Calculated properties

C$_{20}$H$_{16}$Br$_{4}$FeS$_{8}$Se$_{8}$ [P$\bar{1}$], uniaxially strained by -1% along [010]; HSE06+D3(BJ); calculated band gap E$_{g}$ 0.00 eV
TeO$_{3}$ [P$\bar{4}$2$_{1}$c], at 2 GPa; r²SCAN+D3(BJ); calculated band gap E$_{g}$ 0.74 eV [experiment: TeO3 (VF3-type rhombohedral (phase I, beta-TeO3), R-3c) at ambient pressure: band gap = 3.25 eV (powder)]
NaLuTe2 [P3m1], P3m1 order with 25% unlike pairs; HSE06 hybrid DFT; calculated band gap E$_{g}$ 0.00 eV
ScP [P$\bar{6}$m2]; HSE06 hybrid DFT; calculated band gap E$_{g}$ 0.00 eV [experiment: ScP (Fm-3m): band gap = 1.1 eV]
C$_{10}$H$_{6}$I$_{6}$N$_{2}$O$_{2}$ [P$\bar{1}$]; GW (G0W0@r²SCAN); calculated band gap E$_{g}$ 2.82 eV
InB$_{3}$N$_{2}$As$_{2}$ [Pmm2]; HSE06+D3; calculated band gap E$_{g}$ 0.52 eV
C$_{10}$H$_{9}$N$_{3}$ [P$\bar{1}$], at 0.5 GPa; EV93; calculated band gap E$_{g}$ 2.70 eV
SiSe$_{2}$ [Ibam]; HSE06+D3; calculated band gap E$_{g}$ 2.94 eV [experiment: SiSe2 (phase not stated): band gap = 2.4 eV]
MoCa$_{2}$SrN$_{4}$ [Pmn2$_{1}$], at 2 GPa; HSE06 hybrid DFT; calculated band gap E$_{g}$ 3.74 eV
Ti$_{2}$ZnTe$_{4}$ [C2/m]; WC; calculated band gap E$_{g}$ 0.00 eV
zircon-type YbAsO$_{4}$, uniaxially strained by -3% along [001]; HSE06 hybrid DFT (remark: 4f levels left out); calculated band gap E$_{g}$ 6.16 eV
AgGa4AlSe8 [P-42m]; r2SCAN meta-GGA; calculated band gap E$_{g}$ 0.91 eV